Simulation summary

When HfZrO4 (Pc) (-0.5% uniaxial deformation along [100]) is calculated with PBE, the total energy per atom referenced to zero strain is 0.213 meV/atom and the uniaxial normal stress (compression negative) is -1.115 GPa.
When SnGeO4 (Pnc2) is calculated with PBE (remark: doubtful), the static k value is 17.0.
When BiNbO4 (P-4m2) is calculated with r²SCAN (remark: doubtful: it includes the strain energy of another functional's geometry), the E_f is -2.00 eV/atom.
We ran PBE on HfGeO4 (Cmmm) (remark: without LO-TO splitting) and found that its highest Γ-point phonon frequency is 773 cm^-1.
When B4NP2As (Amm2) (pressurized to 8 GPa) is calculated with GFN1-xTB (tight binding), the average volume per atom is 10.4 A^3/atom.
We ran WC on Pb2STe (P4/mmm) and found that its average volume per atom is 29.8 A^3/atom.
When unstrained Si (Fd-3m) is measured, the volume is 20.02 Å³/atom (diffraction). When hexagonal diamond Si (-1% (10-10) biaxial strain) is calculated with PET-OMAD-S (machine-learned potential), the average volume per atom is 19.8 A^3/atom.
When IrCo3Si4 (R3) is calculated with GFN1-xTB (tight binding), the Hill-averaged shear modulus GH is 62.48 GPa, the aggregate Young's modulus Y (VRH) is 167.2 GPa, the elastic stiffness coefficient c11 is 260.6 GPa, the elastic stiffness coefficient c12 is 138.7 GPa, the elastic stiffness coefficient c13 is 129.4 GPa and the elastic stiffness coefficient c33 is 238.0 GPa.